Compound & Space group & System & Theory & Remark & Conduction band minimum below the vacuum level [eV] & measured \\
\hline
yttrium scandium nitride YScN$_2$ & - & (110)-oriented slab, film thickness ~10 Å, {100}-oriented with respect to the parent cubic axes, In in place of the outermost Y & LDA & - & 4.27 & - \\
AlGaP2 & P3m1 & (11-20) surface, 5.8 Å film & HSE06@PBE & - & 4.27 & - \\
gallium aluminum arsenide Ga$_2$AlAs$_3$ & P3m1 & (11$\bar{2}$0)-oriented surface, 4.1 Å thin film & GGA-PBE & - & 3.64 & - \\
ordered Ga$_{0.75}$Al$_{0.25}$N (11$\bar{2}$0) surface & P3m1 & 8.0 Å thin film & GGA-PBEsol & - & 3.89 & - \\
zircon-type HfSiO$_4$ (110) surface & - & 9.3 Å thin film & GGA-PBE & - & 3.37 & - \\
anatase TiO2 & I41/amd & (110) surface, 6.7 Å film & GGA-PBEsol & - & 4.31 & TiO2 (anatase, I41/amd): electron affinity = 3.9 eV \\
Pb5Se3Te2 & C2/m & (100) surface, 12.7 Å film & GGA-PBEsol & - & 3.90 & - \\
zinc blende AlSb (110) surface & - & 15.4 Å thin film & rSCAN & - & 4.30 & electron affinity = 3.65 eV (single crystal, (110) face, photoelectric threshold minus gap) \\
Al$_2$GeSiO$_7$ (010) surface & Cm & 3.9 Å thin film & HSE06@PBE & - & 4.14 & - \\
mercury telluride HgTe & - & (110)-oriented slab, ca. 12 Å thick, outermost tellurium exchanged for sulfur & GGA-PBEsol & - & 5.13 & - \\
ordered HfSe$_{1.5}$S$_{1.5}$ & Pm & 2D form, 2 monolayers & r2SCAN+D3(BJ) & doubtful & 5.69 & - \\
ordered Cd$_{0.5}$Zn$_{0.5}$Te (11$\bar{2}$0) surface & R3m & 8.9 Å thin film & GGA-PBE & - & 3.27 & - \\
ordered In$_{0.5}$Ga$_{0.5}$As (11$\bar{2}$0) surface & P3m1 & 8.4 Å thin film & RPBE & - & 3.86 & - \\
Bi3SbS6 & - & sheet & PBEsol+D3(BJ) & doubtful & 5.54 & - \\
α-GeTe & R3m & (11-20) surface, 4.2 Å film & HSEsol & - & 4.05 & GeTe (R3m): electron affinity = 4.2 eV (2e+20 carriers per cm³, from Al-Al2O3-GeTe junction, tunnelling) \\
molybdenum selenide MoSe$_2$ & - & 2D form & GGA-PBE & - & 3.87 & - \\
wurtzite ZnO (10$\bar{1}$0) surface & P6$_3$mc & 5.7 Å thin film & LDA & - & 4.75 & electron affinity = 4.6 eV ((10-10) face) \\
CdGeN$_2$ (11$\bar{2}$0) surface & R3m & 6.7 Å thin film & GGA-PBE & - & 4.92 & - \\
ordered In$_{0.5}$Ga$_{0.5}$Se & P$\bar{3}$m1 & 2D form, 2 monolayers & HSE06@PBE & doubtful & 4.43 & - \\
tin silicide SnSi$_2$ & Imma & (110)-oriented surface, 5.8 Å layer with hydrogen surface passivation & GGA-PBE & - & 3.08 & - \\
rock salt MgS (001) surface & Fm$\bar{3}$m & 7.8 Å thin film & MS2 & - & 2.44 & - \\
HfTiO4 & P2/c & (001) surface, 10.3 Å film & GGA-PBE & - & 3.82 & - \\
ordered GaTe$_{0.25}$Se$_{0.75}$ & P2/m & 2D form, 2 monolayers & PBE+D3(BJ) & - & 4.18 & - \\
zinc blende GaP (110) surface & - & 7.7 Å thin film & HSE06@PBE & - & 3.93 & electron affinity = 3.45 eV (single crystal, (110) face, cleaved surface, approximate preliminary value, photoemission) \\